DFT results

Task: estimate the DFT (PBEsol) result for CoCuAl₂ in P4/mmm.
Answer: a 2.854 Å, unit-cell parameter c 5.928 Å, density 6.066 g cm⁻³ and average nearest-neighbour interatomic distance 2.478 Å

Task: estimate the DFT (PBE) result for ZnTe in P6422.
Answer: calculated direct gap Eg,dir 0.278 eV
When ZnTe (F-43m) is measured, the band gap is 2.3 eV (300 K).

Q: What does DFT (PBEsol) give for ordered Mg₀.₂₅Zn₀.₇₅O in Cm (+1% uniaxial deformation along [001])?
A: The longest Mg bond length in the first coordination shell is 1.978 Å and the mean lateral strain ε_lat is -0.365 %.

Q: What does DFT (PBEsol) give for ordered Mg₀.₂₅Cd₀.₂₅Zn₀.₅O in Cm?
A: The average volume per atom is 12.9 Å³/atom.

Task: estimate the SevenNet-l3i5 (machine-learned potential) result for Ga₃PAsSb in P3m1.
Answer: E_f -0.26 eV atom⁻¹

Q: What does PET-OMAD-S+D3(BJ) (machine-learned potential) give for gamma-TaNO (+2.25% uniaxial deformation along [010])?
A: The average volume per atom is 13.3 Å³/atom.
Experiment gives unstrained TaNO (C2/m) a volume of 13.51 Å³/atom (diffraction).

Q: What does DFT (PBEsol) give for MgZnPI in P3m1?
A: The lowest q = 0 optical phonon frequency ν_opt (minus sign if imaginary) is 61.51 1/cm.

Q: What does DFT (r2SCAN) give for rock-salt PbS?
A: The average volume per atom is 26.7 Å³/atom.
As measured, it has a volume of 25.98 Å³/atom (200 K, diffraction).